Calculated properties

According to GGA-PBEsol, a lithium atom occupying an iron lattice site (8-fold site) in xifengite (Fe$_5$Si$_3$) (5% Li) has a density of states within about 0.4 eV of the Fermi level of 0.901 states/eV per atom, a spin polarisation near the Fermi level of -23.81 %, a net spin moment of the cell of 24.75 μB and a largest spin moment on one atom of 1.641 μB.
At the GGA-PBEsol level, Al$_8$N$_4$P$_2$SbAs in Pm, No. 6 shows a formation energy of -0.5 eV/atom.
At the r2SCAN+rVV10 level, an ultrathin sheet of tungsten telluride WTe$_2$ in P$\bar{6}$m2, No. 187 (2 layers) (remark: doubtful) shows a hole mass (harmonic mean over directions) of 0.390 m_e.
According to DSH, the strontium osmium hydride Sr$_2$OsH$_6$ in Fm$\bar{3}$m, No. 225 has a calculated widest gap near the Fermi level of 5.009 eV and a calculated gap between filled and empty levels of 5.009 eV.
At the PET-OMat-S (machine-learned potential) level, DyAg2In in Fm-3m shows a volume of 21 Å³/atom. When DyAg2In (Fm-3m) is measured, the volume is 20.62 Å³/atom (diffraction).
According to HSE, a neutral Ge-on-Sn antisite in Sn2Ge3Si3 in Amm2 (32-atom cell, from the pure elements) (remark: doubtful: it includes the strain energy of another functional's geometry) has a formation energy of -0.2 eV.
At the r²SCAN level, the thallium cadmium tin chloride Tl$_2$CdSnCl$_6$ in R3, No. 146 shows a lattice constant a of 7.544 Å and a lattice constant c of 18.25 Å.
At the r2SCAN+SOC level, a cadmium atom occupying an aluminum lattice site (3-fold site) in Hf$_2$Al$_2$Si$_2$C$_5$ in R3m, No. 160 (1 in 8) shows a density of states within about 0.4 eV of the Fermi level of 0.133 states/eV per atom.
According to r2SCAN+D3(BJ), TiCl3 in C2/c has a largest spin moment on one atom of 0.826 μB.
According to TPSSh, Tl$_2$SeBr$_6$ in I4/m, No. 87 has a calculated widest gap near the Fermi level of 2.493 eV and a calculated gap between filled and empty levels of 2.493 eV.
At the r²SCAN level, neutral antisite rhodium on the palladium sublattice in RhPdCuAl intermetallic in F$\bar{4}$3m, No. 216 (32-atom cell) shows a mean outward shift of the defect site's first shell of neighbours of -0.021 Å and a largest shift of a host atom of 0.036 Å.
According to HSE, SiC$_2$N$_4$ in Pn$\bar{3}$m, No. 224 has a calculated widest gap near the Fermi level of 5.568 eV and a calculated gap between filled and empty levels of 5.568 eV.
According to mTASK, ordered In$_{0.25}$Al$_{0.75}$P$_{0.25}$As$_{0.75}$ in R3m, No. 160 has a calculated band gap of 2.6 eV.
At the r2SCAN+D3(BJ) level, a germanium atom occupying a gallium lattice site in gallium vanadium oxide GaVO$_4$ in Cmcm, No. 63 (1 in 6) shows a net spin moment of the cell of 1 μB and a largest spin moment on one atom of 0.264 μB.
According to BEEF-vdW, a gold atom occupying a nickel lattice site in CrMn$_2$Ni intermetallic in Fm$\bar{3}$m, No. 225 (1 in 8) (remark: doubtful) has a density of states within about 0.4 eV of the Fermi level of 1.113 states/eV per atom, a spin polarisation near the Fermi level of -33.83 %, a net spin moment of the cell of 33.44 μB and a largest spin moment on one atom of 2.638 μB.
At the HSE level, the ordered AgTe$_{0.5}$SSe$_{0.5}$ (010) surface in Cmc2$_1$, No. 36 (12.6 Å film) shows an ionization energy of 6.2 eV.